GeS2 (P4_2/nmc, #137) by r2SCAN+rVV10 → energy of formation -0.37 eV per atom [expt.: GeS2 (P21/c): formation enthalpy = -125 kJ/mol (at 298 K, by fluorine bomb calorimetry)]
SrCa5S6 (C2/m, #12), V_Ca center, site 4g at 0 0.33 0, in the growth that favours it most by r2SCAN with HSE06 band edges → formation energy with Fermi level in mid gap 1.00 eV
podlesnoite (BaCa2(CO3)2F2), V_F center by r2SCAN with HSE06 band edges (remark: further charges may be stable) → transition level above valence band (+1/0) 5.24 eV, transition level below conduction band (+1/0) 1.54 eV, transition level above valence band (0/-1) 6.55 eV, transition level below conduction band (0/-1) 0.22 eV
PrZn11 (I4_1/amd, #141), Pr_Zn–Zn_Pr double antisite, charge: 0 by r²SCAN (remark: ends as another defect, in which an exchanged atom lies far from the site that it was given) → energy to exchange two nearby atoms 3.55 eV